Simulation summary

We ran optB86b-vdW on bcc molybdenum(110) (6.7-Å-thick slab) and found that its workfunction is 4.9 eV. When the (110) surface of Mo (Im-3m) is measured, the work function is 4.95 eV ((110) face).
We ran rSCAN on a (11-20)-oriented surface of CdSnAs2 (cadmium tin arsenide) in No. 166 (6.0-Å-thick slab) and found that its workfunction is 4.6 eV.
We ran rev-vdW-DF2 on the (110) surface of PtGa4 in Ccce (10.1 Å film) and found that its workfunction is 4.3 eV.
We ran PBE on the (100) surface of TiSi in Cmmm (3.6 Å film) and found that its workfunction is 3.7 eV.
When a (001) film of HfPdSi (slab thickness of about 11 Å) is calculated with WC (remark: doubtful), the workfunction is 3.9 eV.
We ran PBE on L10 GaMn(110) (7.7-Å-thick slab) and found that its workfunction is 4.5 eV.
We ran r2SCAN on a (111) film of Au (about 12 Å thick) (remark: doubtful) and found that its workfunction is 5.1 eV.
We ran LDA on Ga2InN3(10-10) in No. 164 (10.7-Å-thick slab) and found that its workfunction is 3.6 eV.
When the (001) surface of CoAl6 in C2/m (19.0 Å film) is calculated with r2SCAN, the workfunction is 4.0 eV.
We ran PBE on AlNZr2 MAX phase(10-10) (8.5-Å-thick slab) and found that its workfunction is 3.9 eV.
We ran PBEsol on NiPdSi(10-10) in No. 189 (15.8-Å-thick slab) and found that its workfunction is 4.8 eV.
When neutral V_S (site 4 of 5) in a sheet of Hf3S5Te (27-atom simulation cell) is calculated with RPBE (remark: doubtful), the workfunction is 4.5 eV.